First-principles data

TlLaSe$_{2}$ in R$\bar{3}$m, No. 166; r2SCAN; V/N 32.4 Å³/atom
lead hafnium oxide in R3c, No. 161; r2SCAN; V/N 14.2 Å³/atom [measured: PbHfO3 (Pbam): volume = 13.97 Å³/atom (diffraction)]